[r2SCAN] Ga [Pa-3]: atomic volume = 18.9 Å³/atom [lab value: Ga (Cmcm): volume 18.68 Å³/atom (257 K, diffraction)]
[r2SCAN] TiC [P63/mmc, no. 194], at 4 GPa: volume change = -1.614 %
[r2SCAN] RaCrSeO6 [P312, no. 149], at 6 GPa: lattice constant a = 4.945 Å, cell parameter along the c axis = 5.783 Å, density ρ = 6.142 g/cm³, nearest-neighbor distance averaged over all atoms = 1.908 Å, ⟨d_NN⟩ (Cr site, 6-fold coordination) = 1.898 Å
[PBEsol] Fe2Pt5Ni3 [C2/m, no. 12], +1% uniaxial strain parallel to [010]: electronic density of states near the Fermi level (within about 0.2 eV) = 1.035 states/eV per atom, spin polarization near E_F = -36.63 %, maximum site-projected spin moment = 2.941 μB, E_strain = 0.531 meV/atom, applied uniaxial stress (σ > 0 for tension) = 1.393 GPa
[HSE06+D3(BJ)] C12H4N2Se2 [P-1] (remark: doubtful: it includes the strain energy of another functional's geometry): E_f = 0.33 eV per atom
[HSE06+D3] CO2 [P42/mnm, no. 136], at 2 GPa: computed energy gap = 8.42 eV
[vdW-DF-C09] Ge3SeTe2 [P3m1]: elastic modulus C33 = 67.68 GPa, elastic modulus C44 = 42.96 GPa, ν_VRH = 0.232, isotropic aggregate V_P = 4.130 km s⁻¹, transverse acoustic velocity v_T in polycrystalline form = 2.440 km s⁻¹, θ_D^el = 271.9 K
[PBEsol] Sn3P4 [P-43m, no. 215], under biaxial strain of +0.8% in the (111) plane: reciprocal of the direction-averaged inverse hole effective mass = 0.378 m_0, median optical transition energy = 3.038 eV, E_strain = 0.858 meV/atom, mean in-plane stress σ_∥ (positive = tensile) = 0.819 GPa
[r2SCAN] Cr3Si-type Nb3Al, uniaxial [001] strain of -1.5%, laterally clamped: electronic density of states near the Fermi level (within about 0.2 eV) = 1.389 states/eV per atom, E_strain = 1.877 meV/atom, applied uniaxial stress (σ > 0 for tension) = -3.412 GPa
[LDA] Ni5GaP [P4/mmm, no. 123], under biaxial strain of +0.8% in the (100) plane: atomic volume = 10.9 Å³/atom
[PBEsol] V5Al4 [I4/mmm, no. 139], under biaxial strain of +1% in the (110) plane: electronic density of states near the Fermi level (within about 0.2 eV) = 0.593 states/eV per atom, E_strain = 2.173 meV/atom, mean in-plane stress σ_∥ (positive = tensile) = 2.524 GPa
[B1WC] Mo2W2S7Te [P3m1], +1.6% uniaxial strain along [11-20]: computed minimum direct energy gap = 1.855 eV
[PBEsol] HfTi2SiC4 [P3m1, no. 156]: atomic volume = 12.8 Å³/atom
[PBEsol] SnB2VO6 [R-3, no. 148]: magnetic moment = 0.10 Bohr magnetons per atom
[HSE06+D3] SiS2 [I4/mcm, no. 140], lattice parameters set to SiSe2 values: computed minimum direct energy gap = 4.408 eV, reciprocal of the direction-averaged inverse hole effective mass = 2.207 m_0
[rVV10] C6H11NSe5 [P1] (remark: doubtful): reciprocal of the direction-averaged inverse hole effective mass = 2.844 m_0
[r2SCAN] TaNiB [Cmcm], at 2 GPa: computed energy gap = 0.00 eV
[r2SCAN+rVV10] CS2 [Pa-3, no. 205]: average electron effective mass = 2.04 m_0
[PBEsol+D3] Ca4As2HBr [R-3m, no. 166]: average electron effective mass = 0.66 m_0
[HSEsol] Sr3TiGeO7 [I4mm, no. 107], lattice parameters set to Sr3TiSnO7 values: computed energy gap = 3.25 eV
[PBEsol+U] Mg2GdAg [I4/mmm, no. 139], at 1.5 GPa: electronic density of states near the Fermi level (within about 0.4 eV) = 0.466 states/eV per atom, maximum site-projected spin moment = 7.055 μB
[PBEsol] Sc5NiAg4 [P4/mmm, no. 123]: lowest Γ-point phonon frequency excluding acoustic modes (imaginary reported as negative) = 48.10 cm⁻¹
[PET-MAD-S 1.6 (machine-learned potential)] NiAs-type NbS, at 7.5 GPa: atomic volume = 15.0 Å³/atom [lab value: NbS (P63/mmc) at ambient pressure: volume 15.42 Å³/atom (diffraction)]
[r2SCAN] Ag9Al5Zn [R3, no. 146]: density ρ = 7.260 g/cm³, nearest-neighbor distance averaged over all atoms = 2.641 Å, lattice constant a = 7.603 Å, cell parameter along the c axis = 16.05 Å, ⟨d_NN⟩ (Zn site, 11-fold coordination) = 2.782 Å
[PBEsol] CaFeNiSi2 [I-4m2, no. 119]: atomic volume = 14.7 Å³/atom
[HSE06+D3] La4HF3Cl8 [Imm2, no. 44], at 1.5 GPa: computed minimum direct energy gap = 5.554 eV
[HSE06] Rb2Ag2TiSe4 [C222, no. 21]: E_f = -1.07 eV per atom
[Stillinger-Weber (force field)] Cd2Hg2ZnSe5 [I-4m2, no. 119], -1% uniaxial strain parallel to [001]: E_strain = 0.449 meV/atom, applied uniaxial stress (σ > 0 for tension) = -0.533 GPa
[PBEsol] EuAuAg [C2/m, no. 12]: atomic volume = 22.6 Å³/atom
[r2SCAN] TiMoCo3Ga3 [P-4m2, no. 115]: computed energy gap = 0.00 eV
[HSE06] Ta3Ru4Zn [R-3m, no. 166]: atomic volume = 15.0 Å³/atom
[MACE-MPA-0 (machine-learned potential)] Gd2Zn2In [P4/mbm]: elastic modulus C44 = 39.41 GPa, ν_VRH = 0.284, isotropic aggregate V_P = 3.527 km s⁻¹, transverse acoustic velocity v_T in polycrystalline form = 1.937 km s⁻¹, θ_D^el = 223.9 K